Simulation summary

SrSnO3 (P4/mbm) (+0.8% biaxial strain in the (001) plane) was studied in GGA-PBE, where its strain perpendicular to the (001) plane equals -0.537 %.
2H-ZnS (under uniaxial strain of +1.5% in the [0001] direction) was studied in GGA-PBEsol, where its atomic volume equals 19 Å³/atom. As measured, unstrained ZnS (P63mc) has a volume of 19.81 Å³/atom (diffraction).
Within MACE-MPA-0 (machine-learned potential), Hf2ZrWSi4 (Pmmm) (at 12 GPa) is found to have an atomic volume of 16 Å³/atom.
Within GGA-PBE, TaWMo2 (Fm-3m) is found to have a volumetric mass density of 14.10 g/cm3, a mean nearest-neighbour (NN) spacing of 2.771 angstrom, a cell parameter a of 6.400 angstrom and a mean distance d_avg of the 8 nearest atoms from the Ta site of 2.771 angstrom.